Computed values

formula & symmetry & measured & theory & mean atomic volume [Å³/atom] \\
\hline
Rb2LiCrCl6 & P-3m1 & - & r2SCAN+U+rVV10 & 24.4 \\
MnRh2Ga3 & P4/mmm & - & r²SCAN & 13.7 \\
C7H5CuN5O3 & P-1 & volume = 11.12 Å³/atom (293 K, diffraction) & r2SCAN+rVV10 & 10.3 \\
intermetallic Rh$_7$Pt$_3$ & C2/m & - & r²SCAN & 14.2 \\
vanadium chromium gallium nitride (VCrGaN) & P$\bar{3}$m1 & - & r²SCAN & 11.7 \\
calcium nickel fluoride (CaNiF$_4$) & C2/c & - & r2SCAN+U & 13.9 \\
intermetallic Sr$_5$Zn & C2/m & - & r²SCAN & 47.4 \\
Li$_3$Hg$_2$SbO$_6$ & C2/m & - & r²SCAN & 11.7 \\
intermetallic Ta$_6$MoPt & I4/mmm & - & r²SCAN & 17.2 \\
Y2Ga3Al3 & R-3m & - & r²SCAN & 19.3 \\
cesium cobalt zirconium selenide (CsCoZrSe$_3$) & P2$_1$/m & - & r2SCAN+rVV10 & 27.2 \\
rubidium chromium neptunium selenide (Rb$_3$Cr$_2$NpSe$_6$) & C2/m & - & r2SCAN+rVV10 & 26.8 \\
Ba$_3$Sr$_5$MnTi$_7$O$_{24}$ & Cm & - & r2SCAN+U & 12.2 \\
CuI$_{3}$Zn & No. 2 & - & r2SCAN+rVV10 & 32.9 \\
tantalum germanide (Ta$_{10}$Ge$_7$) & P$\bar{3}$1m & - & r²SCAN & 16.5 \\
sodium lithium plutonium bromide (NaLiPuBr$_6$) & P$\bar{3}$1c & - & r2SCAN+U & 30.9 \\
lanthanum aluminum germanide (LaAl$_3$Ge$_2$) & P6$_3$/mmc & - & r²SCAN & 20.1 \\
tantalum manganese carbide (Ta$_3$Mn$_3$C) & I4$_1$md & - & r²SCAN & 14.0 \\
intermetallic LaCuAg & C2/m & - & r²SCAN & 22.0 \\
Sc$_8$C$_3$P$_2$ & C2/m & - & r²SCAN & 18.6 \\
bismuth tin sulfide (BiSn$_4$S$_5$) & I4 & - & r2SCAN+rVV10 & 24.9 \\
sodium lithium thallium iodide (Na$_2$Li$_3$TlI$_6$) & C2/m & - & r2SCAN+rVV10 & 31.3 \\
francium cobalt manganese sulfide (Fr$_2$CoMnS$_4$) & Fddd & - & r2SCAN+rVV10 & 29.4 \\
intermetallic La$_2$TiPt$_4$Sn$_3$ & P$\bar{4}$m2 & - & r²SCAN & 22.2 \\
ScNiBC & P4/nmm & - & r²SCAN & 10.6 \\
GdCmZr2O7 & Imma & - & r²SCAN & 13.6 \\
LaPd5 & P6/mmm & volume = 17.97 Å³/atom (diffraction) & r²SCAN & 18.4 \\
copper cobalt fluoride (Cu$_2$CoF$_6$) & C2/m & - & r2SCAN+U & 12.1 \\
intermetallic Sr$_4$Rh$_2$Ga$_3$ & C2/m & - & r²SCAN & 26.8 \\
MnTi(PO$_4$)$_2$ & P2$_1$/m & - & r2SCAN+U & 12.2 \\
cerium thorium nitride (CeTh$_5$N$_6$) & C2/m & - & r²SCAN & 17.2 \\
intermetallic Ca$_2$Cu$_4$ZnGa$_3$ & P$\bar{4}$m2 & - & r²SCAN & 17.4 \\